Computed values

crystal & symmetry & functional & result & lab value \\
\hline
stibnite (S3Sb2) & - & OFR2 & lattice constant a 11.539 Å; lattice constant b 3.828 Å; lattice constant c 11.121 Å & a = 11.292, b = 3.828, c = 11.205 Å (128 K, diffraction, on the paper's own axes) \\
ErSi2 & P6/mmm & rev-vdW-DF2 & lattice constant a 4.087 Å; lattice constant c 3.833 Å & a = 3.79, c = 4.085 Å (AlB2 type) \\
B2Bi4O9 & P2_1/c & HSE06 & lattice constant a 11.167 Å; lattice constant b 6.672 Å; lattice constant c 11.110 Å; cell angle β 90.67 degrees & - \\
BaTm2ZnO5 & Pnma & r2SCAN+D4 & lattice constant a 12.140 Å; lattice constant b 5.628 Å; lattice constant c 6.951 Å & a = 12.258, b = 5.684, c = 7.01 Å (diffraction, on the paper's own axes) \\
Ba3Er2P4S16 & Pbcn & vdW-DF2 & lattice constant a 19.694 Å; lattice constant b 10.536 Å; lattice constant c 12.947 Å & a = 19.078, b = 10.241, c = 12.568 Å (293 K, diffraction, on the paper's own axes) \\
CaZn2P2 & P-3m1 & PBEsol & lattice constant a 3.983 Å; lattice constant c 6.729 Å & a = 4.038, c = 6.836 Å (trigonal P-3m1 Zintl phase, powder X-ray diffraction refinement) \\
hcp Gd & P63/mmc & vdW-DF3-opt2 & lattice constant a 3.570 Å; lattice constant c 5.691 Å & a = 3.63 Å (hexagonal) \\
cubic ClNaO3 & - & HSE06 & lattice constant a 6.619 Å & a = 6.568 Å (298 K) \\